First-principles data

Crystal  Space group  Case  experiment  Method  Remark  Result
cubic AlSb  -  -  zone-centre LO phonon = 340 cm⁻¹ (300 K)  revPBE+D3  -  highest phonon at Γ with LO-TO splitting 340 cm⁻¹; LO phonon at Γ 340 cm⁻¹
monoclinic Mo3Al2O12  -  -  -  B3LYP  -  volume 15.7 Å³ per atom
RbBiGeS4  P21/c  -  -  PBE  -  lattice constant a 6.738 Å; lattice constant b 6.961 Å; lattice constant c 18.304 Å; cell angle β 107.55 degrees
chalcopyrite SnZnAs2  No. 122  using the r2SCAN-rVV10 relaxed structure  band gap = 0.65 eV  B3LYP  -  calculated band gap 0.90 eV
antifluorite Na2O  -  -  a = 5.56 Å (cF12)  r²SCAN+D3  -  lattice constant a 5.451 Å
cubic Sc2O3  -  -  volume = 11.96 Å³/atom (diffraction)  HSEsol  -  volume 11.6 Å³ per atom
skutterudite Ru4PrP12  -  -  a = 8.052 Å (filled skutterudite)  optB88-vdW  -  lattice constant a 8.138 Å
Th3P4-type Nd3Te4  -  -  -  r²SCAN+D4  4f moments left out  magnetic moment 0.00 μB per atom
ilmenite-type TiCoO3  -  -  static permittivity = 18.96 (powder, 0 K, capacitance at 1 kHz)  HSE06  -  static dielectric constant 20.4
cubanite (CuFe2S3)  Pnma  -  -  r²SCANh  -  calculated band gap 1.58 eV
ZrSe3  No. 11  -  -  vdW-DF3-opt2  -  formation energy -1.09 eV per atom
Gd3Ga5O12  Ia-3d  -  -  optB86b-vdW  -  formation energy -2.68 eV per atom
T′-CuNd2O4  No. 139  at the r2SCAN geometry  -  r²SCAN with independent particles and r²SCAN's gap  at long wavelengths  refractive index 2.70; birefringence 0.847
chalcopyrite CuGaSe2  I-42d  -  a = 5.618 Å  LAK  -  lattice constant a 5.717 Å; lattice constant c 11.252 Å
scheelite-type WPbO4  -  -  static permittivity = 21.4 (ceramic, microwave frequency)  r²SCANh  -  static dielectric constant 24.9
tetragonal VCeO4  No. 141  -  -  r2SCAN  -  formation energy -3.25 eV per atom
Mg2EuSb2  No. 164  -  -  HSEsol  -  formation energy -0.90 eV per atom
CdCl2-type NiCl2  -  -  volume = 20.31 Å³/atom (diffraction)  RPBE  it relaxed far from the starting structure  volume 26.3 Å³ per atom
C15 Zn2Zr  -  -  saturation moment per atom = 0.05667 μB (quoted from earlier work)  r2SCAN  -  magnetic moment 0.38 μB per atom
rutile ZnF2  P42/mnm  -  bulk modulus = 110.54 GPa (rutile, 298 K, adiabatic, Hill average of single-crystal constants, ultrasonic pulse)  OFR2  -  bulk modulus 116 GPa
Ta2AlC MAX phase  P63/mmc  -  -  PBE+D3  -  formation energy -0.55 eV per atom
zinc-blende CdTe  No. 216  -  volume = 34.01 Å³/atom (diffraction)  rev-vdW-DF2  -  volume 35.2 Å³ per atom
NaCl-type LaS  -  -  bulk modulus = 89 GPa (powder, synchrotron X-ray diffraction in a diamond anvil cell)  rVV10  -  bulk modulus 81 GPa
CsCl-type RhGd  -  -  a = 3.443 Å (CsCl type)  PBE  -  lattice constant a 3.464 Å
Al2FeO4 spinel  -  -  volume = 9.69 Å³/atom (diffraction)  LAK  -  volume 9.8 Å³ per atom
ilmenite NiTiO3  R-3  -  -  RPBE  the highest of several in any direction  LO phonon at Γ 678 cm⁻¹
Mg2GeSe4  Pnma  -  band gap = 2.02 eV (orthorhombic, single crystal)  r²SCAN+D4  -  calculated least direct gap 2.01 eV
cubic Mg2Ge  -  -  static permittivity = 21.7  revPBE+D3  -  static dielectric constant 20.9
Na2Ta4O11  R-3c  -  -  revTPSS  -  formation energy -2.72 eV per atom
AuCdCsS2  No. 67  -  volume = 27.93 Å³/atom (diffraction)  LAK  -  volume 30.1 Å³ per atom
hexagonal La2O3  No. 164  -  band gap = 5.4 eV (single crystal, optical absorption edge)  r²SCANh  -  calculated band gap 5.04 eV
zinc-blende GaSb  No. 216  -  zone-centre TO phonon = 6.92 THz (cubic)  rev-vdW-DF2  -  TO phonon at Γ 212 cm⁻¹